First-principles data

| compound | symmetry | case | method | remark | result | experimental value |
|---|---|---|---|---|---|---|
| Fe5Co2Ni3 intermetallic | #10 | - | PET-OMat-S (machine-learned potential) | - | lowest optical phonon at the zone centre (negative if imaginary) 104.4 cm⁻¹ | - |
| tetragonal germanium(IV) oxide | - | - | rigid-ion Morse (force field) | - | lowest optical phonon at the zone centre (negative if imaginary) 217.8 cm⁻¹ | - |
| Li2NaBi intermetallic | #225 | - | PBEsol | - | lowest optical phonon at the zone centre (negative if imaginary) 130.5 cm⁻¹ | - |
| SrAu2As2 (strontium gold arsenide) | #129 | - | SevenNet-l3i5 (machine-learned potential) | - | lowest optical phonon at the zone centre (negative if imaginary) -36.41 cm⁻¹ | - |
| LiNbO3-type magnesium metasilicate | - | +2.4% biaxial strain in the (0001) plane | PBE | - | lowest optical phonon at the zone centre (negative if imaginary) 251.2 cm⁻¹; mean electronic relative permittivity 3.450; long-wavelength refractive index (mean over directions) 1.857; birefringence (extraordinary less ordinary index) -0.008 | unstrained MgSiO3 (enstatite (orthorhombic), Pbca): size of the birefringence 0.009; unstrained MgSiO3 (Pbca): electronic permittivity 2.76 (along a, 60 K, polarised infrared reflectance); unstrained MgSiO3 (clinoenstatite): refractive index 1.66 (at 589 nm, single value) |
| Pb2ZnReO6 | Fm-3m | - | SevenNet-l3i5 (machine-learned potential) | - | lowest optical phonon at the zone centre (negative if imaginary) -122.7 cm⁻¹ | - |
| ordered In0.5Al0.5P | #115 | - | PBE | - | lowest optical phonon at the zone centre (negative if imaginary) 101.5 cm⁻¹ | - |
| ordered CdS0.5Se0.5 | #187 | -1.2% biaxial strain in the (0001) plane | SevenNet-0 (machine-learned potential) | - | lowest optical phonon at the zone centre (negative if imaginary) 52.93 cm⁻¹ | - |
| In3GaSe4 | P3m1 | -1% biaxial strain in the (0001) plane | PBE+D3(BJ) | - | lowest optical phonon at the zone centre (negative if imaginary) 17.71 cm⁻¹ | - |
| beta-indium(II) selenide | - | +1% biaxial strain in the (0001) plane | PBE+D3(BJ) | - | lowest optical phonon at the zone centre (negative if imaginary) 17.81 cm⁻¹ | - |
| Pt3Cu3Al2 intermetallic | #166 | - | PET-OMat-S (machine-learned potential) | - | lowest optical phonon at the zone centre (negative if imaginary) 38.59 cm⁻¹ | - |
| boron thiophosphate | #23 | +3.6% biaxial strain in the (001) plane, other dimensions held | CHGNet 0.3.0+D3(BJ) (machine-learned potential) | doubtful: it relaxed to a cell whose proportions differ from the given one's by over 8% | lowest optical phonon at the zone centre (negative if imaginary) 38.05 cm⁻¹ | - |